DFT results

1. SrCaNI in P63mc: DD-r2SCANH calculated E_gap 3.65 eV
2. Zn8S5Se2Te in No. 156: sX-LDA calculated E_gap 0.80 eV
3. Mo2S3 in No. 11, +0.5% uniaxial deformation along [010]: GFN1-xTB (tight binding) (remark: doubtful: it relaxed to a cell whose proportions differ from the given one's by over 8%) calculated E_gap 0.00 eV
4. CuSn6TeSe in No. 174: r2SCAN calculated E_gap 0.00 eV
5. Sn4Pd2Sc3 in No. 174: HSE06 calculated E_gap 0.00 eV
6. C4Cl3CoO4Si in No. 146: HSE06+D3 calculated E_gap 5.43 eV
7. SrAg2Se2 in C2/c, on the lattice of SrAg2Te2: HSE06 calculated E_gap 1.23 eV
8. ScHfCoZn in P4mm: PBEsol+DMFT calculated E_gap 0.00 eV
9. AlAuLa in No. 12: HSE06 calculated E_gap 0.00 eV
10. Pb2ZrSnO6 in Pmm2: HSE06 calculated E_gap 3.85 eV
11. Sc4SiTe3 in Pm-3m: PBEsol calculated E_gap 0.00 eV
12. Pt2Nb3Hf3 in No. 25, -1.5% uniaxial deformation along [010]: rev-vdW-DF2 calculated E_gap 0.00 eV
13. Sn4CuAuPd4 in No. 6, +2.4% uniaxial deformation along [010]: HSE06 calculated E_gap 0.00 eV
14. Nb2ZnSe6 in No. 12: HISS calculated E_gap 0.00 eV
15. BP in No. 194, under biaxial strain of +1.5% in the (0001) plane: rev-vdW-DF2 calculated E_gap 0.66 eV; vs experiment: unstrained BP (zinc blende, F-43m): band gap 2.0 eV
16. In2AuSc3 in No. 123: HSEsol calculated E_gap 0.00 eV
17. rhombohedral AgBiSe2 in R-3m, at 3 GPa: M11 calculated E_gap 4.79 eV; vs experiment: AgBiSe2 (P-3m1) at ambient pressure: band gap 0.6 eV (at an unstated temperature)
18. Bi3SbS2Te4 in No. 160: HSE06+D3 calculated E_gap 1.04 eV
19. Y3Ag4SbO4S4 in No. 107, lattice fixed to that of Ag4Bi3SbO4S4: HSE06 calculated E_gap 2.27 eV
20. Co8P8Te5Se3 in No. 1: evGW0@r2SCAN calculated E_gap 1.17 eV
21. ZnHg4Se4Te in No. 44, under biaxial strain of +2% in the (001) plane: GAM calculated E_gap 0.00 eV
22. Ni8As2P in No. 12, under biaxial strain of +1.6% in the (001) plane, other dimensions fixed: HISS calculated E_gap 0.00 eV
23. GaNa4Br5 in No. 12: B3PW91 calculated E_gap 4.72 eV
24. RhLu3O in No. 167: r2SCAN calculated E_gap 0.00 eV
25. BeMgSi2As4 in No. 82: HSE06 calculated E_gap 1.80 eV
26. Cu2CaSrAs2 in No. 164, +1.5% uniaxial deformation along [0001]: PBEsol calculated E_gap 0.00 eV
27. CaNiF6 in R-3: PBEsol+U calculated E_gap 2.05 eV
28. A15 SnTa3, +3% uniaxial deformation along [111]: HSE06 calculated E_gap 0.00 eV; vs experiment: unstrained SnTa3 (A15, Pm-3n): band gap 0 eV (a metal, no gap)
29. MgCdCl2 in R-3m: HISS (remark: doubtful: the gap is so narrow that the bands may be crossed or inverted) calculated E_gap 0.02 eV
30. SnMgSSe in No. 186, lattice fixed to that of CdSnSSe: HSE06 calculated E_gap 1.86 eV
31. CdSiAs2 in No. 31: LDA calculated E_gap 0.00 eV; vs experiment: CdSiAs2 (chalcopyrite, I-42d): band gap 1.52 eV (300 K, direct, undoped)
32. β-Li3PO4, -2% uniaxial deformation along [100]: GW (G₀W₀@PBEsol) calculated E_gap 8.96 eV; vs experiment: unstrained Li3PO4 (Pnma): optical gap 8.37 eV (single crystal, 78 K, optical absorption edge at K = 100 cm-1)